Simulation summary

wurtzite gallium(III) nitride
functional: GFN1-xTB (tight binding)
bulk modulus: 98 GPa
measured: bulk modulus = 202.4 GPa (experimental value quoted from Tsuchiya et al.)